DFT results

Within r2SCAN+rVV10, the rhombohedral LuBiB2O6 (10-14) surface [R-3] is found to have an ionization potential of 6.23 eV.

Within r2SCAN meta-GGA, rhombohedral Be3ZnTe4 [R3m] is found to have an electronic permittivity by r2SCAN of 7.11.

the orthorhombic CdPb23O24 (011) surface [Amm2] was studied in r2SCAN+rVV10, where its surface energy equals 0.45 J/m².

Within r2SCAN meta-GGA, Ru2NbAl [Fm-3m] is found to have a shear modulus of 135 GPa and a Young's modulus of 343 GPa.

Within r2SCAN meta-GGA, the orthorhombic Sn2GaMg6 (001) surface [Immm] is found to have a work function of 4.30 eV.

Within HSE06 with spin-orbit coupling, wurtzite GaN [P63mc] is found to have a share of Rashba's pattern in the conduction edge's spins in HSE06 of 0.00 %, a valley splitting of the valence edge in HSE06 of 0.000 meV and an excess of the least direct gap over the band gap with spin-orbit coupling in HSE06 of 0.00 eV.

Mn3GaN [Pm-3m] was studied in r2SCAN meta-GGA, where its density equals 6.51 g/cm³, its energy above competing phases equals -13 meV/atom, its cohesive energy equals 3.87 eV/atom and its states at Fermi level equals 0.53 per eV per atom.

Within r2SCAN meta-GGA, Sc2Co12P7 [P-6] is found to have a formation energy of -0.74 eV per atom.

Within r2SCAN+rVV10, spinel Cr2MgS4 is found to have a shear modulus of 35 GPa and a Young's modulus of 93 GPa.

Within r2SCAN meta-GGA, tetragonal Cu2LaGe2 [I4/mmm] is found to have a mean energy of a set of vacancies of 1.63 eV.

Within r2SCAN meta-GGA, monoclinic Bi2O5 [C2/c] (spin polarisation off) is found to have a formation energy of -0.73 eV per atom.

Within r2SCAN+rVV10, the (100) surface of Hg4Te3Se [Pmn21] (remark: perhaps lowered by a distortion) is found to have a surface energy of 0.24 J/m².

Within r2SCAN meta-GGA, monoclinic BiAl18Ni9Mn8 [C2/m] is found to have a formation energy of -0.40 eV per atom.

Ge2SeS [Pmc21] was studied in HSE06+D3, where its calculated least direct gap equals 1.68 eV, its calculated band gap with spin-orbit coupling equals 1.59 eV, its density equals 4.76 g/cm³ and its energy above competing phases equals 8 meV/atom. Experiment gives Ge2SeS (alloy, Pnma) a smallest direct gap of 1.38 eV (polarised absorption and photoreflectance) and a band gap of 1.28 eV (optical absorption).

hexagonal Ga3Ho [P63/mmc] was studied in r2SCAN meta-GGA, where its volume equals 18.7 Å³ per atom. Measurements on Ga3Ho (Pm-3m) find a volume of 18.99 Å³/atom (diffraction).

Within r2SCAN meta-GGA, the (131) surface of Y2AgS [Cmcm] is found to have a work function of 3.17 eV.

Within HSE06 hybrid DFT, Sm2OSe2 [P21/c] (remark: 4f levels left out) is found to have a calculated least direct gap of 2.96 eV and a calculated band gap with spin-orbit coupling of 2.83 eV.

Within the RPA on parting layers (on PBEsol's orbitals, with r2SCAN+rVV10's spacing and relaxation), monoclinic Bi2SrO4 [C2/m] is found to have an exfoliation energy by the RPA of 16.6 meV/Å².

The (11-20) surface of Bi2SeS2 [R-3m] was studied in band alignment in G0W0 (on r2SCAN's bands), where its ionisation energy by G0W0 equals 5.82 eV and its electron affinity by G0W0 equals 4.47 eV.

Within r2SCAN+U+rVV10, monoclinic FeMg4O5 [C2/m] is found to have a bulk modulus of 165 GPa. Measurements on Mg0.8Fe0.2O (alloy, cubic B1 (rocksalt), high-spin, Fm-3m) find a bulk modulus of 158 GPa (300 K, synchrotron powder XRD in diamond-anvil cell).

hexagonal MgYGe [P-62m] was studied in DFT-LDA, where its bulk modulus equals 75 GPa.

Within r2SCAN meta-GGA, hexagonal FeVB [P-62m] is found to have a largest atomic moment of 1.52 μB, a magnetisation of 0.00 T, a size of the spin polarisation at Fermi level of 0.00 % and a lead of parallel spins over the best other order of -88 meV per magnetic atom.

Within r2SCAN meta-GGA, the (001) surface of BiTh2N2 [I4/mmm] (remark: on the Th side of (001), next to Th) is found to have an energy of H2's fragments side by side in r2SCAN of -1.31 eV and a transition-state energy for splitting H2 in r2SCAN of -0.04 eV.

the tetragonal ZnPd7Sr2P3 (001) surface [I-4m2] was studied in r2SCAN meta-GGA, where its surface energy equals 1.05 J/m².

Sc11Ga20OsO48 [P1] was studied in r2SCAN meta-GGA, where its volume equals 10.7 Å³ per atom.

orthorhombic NiHo3Si2 [Pnma] was studied in r2SCAN meta-GGA (remark: 4f moments left out; the magnetic order is undecided), where its net magnetic moment equals 0.13 μB per atom.

Within r2SCAN meta-GGA, orthorhombic Ga3CoZr3 [Cmcm] is found to have a bulk modulus of 125 GPa.

BiScSe3 [Pnma] was studied in r2SCAN meta-GGA, where its net magnetic moment equals 0.00 μB per atom.

Within r2SCAN meta-GGA, orthorhombic Pd4SiSb [Pnma] is found to have a shear modulus of 26 GPa and a Young's modulus of 72 GPa.

Within r2SCAN meta-GGA, NaWO3 [Pm-3m] is found to have a net magnetic moment of 0.00 μB per atom.

monoclinic Ca2Ge3O8 [C2/m] was studied in a search for hops corrected in HSE06 (with a learned potential, which alone relaxed some or all structures), where its migration barrier for interstitial H in all three directions, by HSE06 equals 1.041 eV.

Interstitial O in Ba3SrNb2O9 [P63/m] was studied in the study of a defect in DD-RSH-CAM (with r2SCAN's lattice and size correction), where its defect's acceptor level by DD-RSH-CAM, above the valence-band top equals 3.47 eV and its defect's deepest level by DD-RSH-CAM, from the nearer band edge equals 3.45 eV.